DFT results

Calculations on a neutral Al-on-Ti antisite in TiAl3 (space group Cmmm) (36-atom cell) with r2SCAN meta-GGA yield an avg. 1NN radial relaxation around the defect (+ outward, − inward) of 0.008 Å and a maximum displacement of a host atom from its unrelaxed position of 0.088 Å.

With DFT (PBE), we obtain for CdI2-type PdTe2 an average volume per atom of 25 Å^3/atom. When PdTe2 (P-3m1) is measured, the volume is 23.90 Å³/atom (113 K, diffraction).

With RPBE, we obtain for the (11-20) surface of α-GeTe (space group R3m) (8.5 Å film) a calculated E_gap of 0.8 eV. Measurements on bulk GeTe (distorted rock salt, R3m) find a band gap of 0.6 eV.

With HSEsol, we obtain for tetragonal CdSc2S4 (space group I-4) a calculated widest gap in the density of states around EF of 3.392 eV and a calculated HOMO-LUMO energy gap ΔEHL of 3.392 eV. As measured, CdSc2S4 (spinel, Fd-3m) has an optical gap of 2.3 eV (optical absorption).